1. tetragonal SrLa2O2F4 [I4/mmm]: DFT-HSE06 computed band gap 4.46 eV
2. trigonal WMoPtAl9 [P312]: DFT-HSE06 computed band gap 0.00 eV
3. orthorhombic LuSeF [Cmcm]: DFT-r2SCAN computed band gap 2.90 eV
4. Zn2SnO4 [Cmmm]: PBE0 computed band gap 3.23 eV
5. chalcopyrite zinc tin diarsenide: HISS computed band gap 1.14 eV [measured: band gap 0.59 eV (single crystal)]
6. alpha-silver gallate [R-3m]: DFT-HSE06 computed band gap 2.03 eV [measured: band gap 2.4 eV (α)]
7. tetragonal In2GaPSb2 [P-4m2]: AM05 computed band gap 0.00 eV
8. tetragonal B2PAs [I-42d], under uniaxial strain of -1.5% in the [110] direction: HISS computed band gap 2.13 eV
9. AgCu2Ga [P4/mmm]: DFT-r2SCAN computed band gap 0.00 eV
10. cubic Ti3AlN4 [Pm-3m]: DFT-HSE06 computed band gap 0.00 eV
11. tetragonal cadmium monosulfide [P4_2/mnm], -3.6% [110] uniaxial strain, lateral dimensions fixed: r²SCAN+D4 computed band gap 1.74 eV [measured: unstrained CdS (wurtzite, P63mc): band gap 2.5 eV]
12. monoclinic Ni2Ga2Ge [C2/m]: DFT (LDA) computed band gap 0.00 eV
13. Zn2STe [R3m]: DD-r²SCANH computed band gap 1.57 eV [measured: ZnS0.5Te0.5 (alloy): band gap 2.36 eV]
14. cubic CsRbTe [F-43m]: DFT-HSE06 computed band gap 2.58 eV
15. tetragonal Nb5Fe [P4/mmm], +1.6% isotropic strain within the (001) plane: DFT (LDA) computed band gap 0.00 eV
16. Al3PAs2 [Pmm2], on the lattice of Ga3PAs2: DFT-HSE06 computed band gap 1.88 eV
17. monoclinic ZrNiSi [C2/m]: DFT-HSE06 computed band gap 0.00 eV
18. orthorhombic HfSi2GeO8 [Cmm2]: DD-r²SCANH computed band gap 5.94 eV
19. MgS2 [Pnnm]: DFT-PBEsol computed band gap 1.81 eV
20. Ca3MgC6 [Pm]: DFT-HSE06 computed band gap 1.82 eV
21. monoclinic TiSiN2O [Cc]: SCAN0 computed band gap 4.75 eV
22. ε-Au3In: DFT-HSE06 computed band gap 0.00 eV
23. monoclinic CsRbAs2F8 [C2]: DD-RSH-CAM computed band gap 9.33 eV
24. cubic TiTa2Mo [Fm-3m]: DFT-HSE06 computed band gap 0.00 eV